According to r2SCAN+rVV10, Rb$_4$Ru$_2$OCl$_{10}$ in I4/mmm, no. 139 has a magnetic moment of 0.0 μB/atom. According to r2SCAN+rVV10, FrCuAm$_2$S$_4$ in Cmcm, no. 63 has a magnetic moment of 1.5 μB/atom. At the r2SCAN level, Ti$_2$Cr$_2$C$_3$ in C2/m, no. 12 shows a magnetic moment of 0.0 μB/atom. According to r2SCAN, Ti$_4$WMn$_5$ in P4/mmm, no. 123 has a magnetic moment of 0.0 μB/atom. According to r2SCAN, tetragonal BaMg2MnH8 in P42/mmc, #131 has a magnetic moment of 0.0 μB/atom. According to r2SCAN+rVV10, U$_2$HfS$_6$ in C2/m, no. 12 has a magnetic moment of 0.4 μB/atom. According to r2SCAN+U, MnVAsO6 in P-31c has a magnetic moment of 0.6 μB/atom. According to r2SCAN, Ba$_3$U$_2$P$_2$O$_5$ in I4/mmm, no. 139 has a magnetic moment of 0.0 μB/atom. According to r2SCAN+rVV10, Cs$_4$La$_3$PuS$_8$ in R$\bar{3}$m, no. 166 has a magnetic moment of 0.3 μB/atom. At the r2SCAN level, Li$_3$PdF$_6$ in R$\bar{3}$, no. 148 shows a magnetic moment of 0.1 μB/atom. According to r2SCAN, Ba$_4$LaZr$_3$O$_{12}$ in Im$\bar{3}$m, no. 229 has a magnetic moment of 0.1 μB/atom. At the r2SCAN level, Fe$_2$NiAl in F$\bar{4}$3m, no. 216 shows a magnetic moment of 1.3 μB/atom. As measured, it has a saturation moment per atom of 1.115 μB (inverse Heusler, Hg2CuTi type, SQUID magnetometry). According to r2SCAN, Ba$_6$AuZn$_2$ in C2/m, no. 12 has a magnetic moment of 0.0 μB/atom. At the r2SCAN level, VCo10B3 in Fm-3m shows a magnetic moment of 0.8 μB/atom. At the r2SCAN level, Fe$_2$CrSe$_4$ in P$\bar{1}$, no. 2 shows a magnetic moment of 0.0 μB/atom. At the r2SCAN level, TaNiRh$_2$ in P4/mmm, no. 123 shows a magnetic moment of 0.2 μB/atom.